Sr3HfTi2O9 (P4/mmm, tetragonal), -2.4% [001] uniaxial strain by r2SCAN -> V/N 12.5 Å³/atom
HfSi5C5Sn (P3m1, trigonal), 10 GPa by PBEsol -> V/N 12.2 Å³/atom
LiMg6InO8 (P4/mmm, tetragonal), ε_biax = +0.75% in the (110) plane by PBE -> V/N 10.2 Å³/atom
yttrium(III) oxide (P-4m2, tetragonal) by PET-OMat-S (machine-learned potential) -> V/N 15.9 Å³/atom [experiment: Y2O3 (Ia-3): volume = 14.87 Å³/atom (diffraction)]